BLi₃O₃ (P2₁/c) / r²SCAN0 / theoretical E_gap 8.5 eV
O₂₁Se₆Sr₄V₂ (Fdd2), with r2SCAN cell and atomic positions / DD-r²SCANH with spin-orbit coupling / theoretical direct band gap 5.48 eV [measured: band gap 2.66 eV (powder, UV-vis diffuse reflectance)]
siderite (FeCO3) (R-3c) / B3LYP (remark: of the electrons alone, at long wavelengths) / index of refraction 1.80 / optical birefringence 0.223 [measured: refractive index 1.79 (siderite, at 589 nm, mean of principal indices), size of the birefringence 0.24 (siderite, at 589 nm)]
GdPd₃ (Pm3̄m) / PBE+D3 (remark: in its own antiferromagnetic order) / net magnetization 0.0 Bohr magnetons per atom [measured: saturation moment per atom 1.75 μB (cubic AuCu3 type, 1.8 K, isothermal magnetisation)]
spinel LiO₄Ti₂ / optB88-vdW / P-wave velocity 7.82 km/s / transverse sound velocity 4.30 km/s / characteristic Debye temperature Θ 647 K [measured: Debye temperature 700 K (normal spinel, ceramic, 0 K, calorimetric, heat-pulse calorimetry)]
sylvanite (AgAuTe₄) / r²SCAN+rVV10 / a 8.928 Å / b-axis length 4.510 Å / c-axis length 10.204 Å / lattice parameter β 124.06 degrees [measured: b = 4.478 Å (X-ray structure refinement, on the paper's own axes)]
zircon-type DyO₄V / optB86b-vdW / mean atomic volume 13 A^3/atom [measured: volume 13.34 Å³/atom (diffraction)]
demicheleite-(Br) (BiBrS) (Pnma) / HSE06, corrected for spin-orbit coupling / theoretical direct band gap 1.91 eV [measured: BiBrS (Pnma): smallest direct gap 2.25 eV (nanostructure, optical absorption)]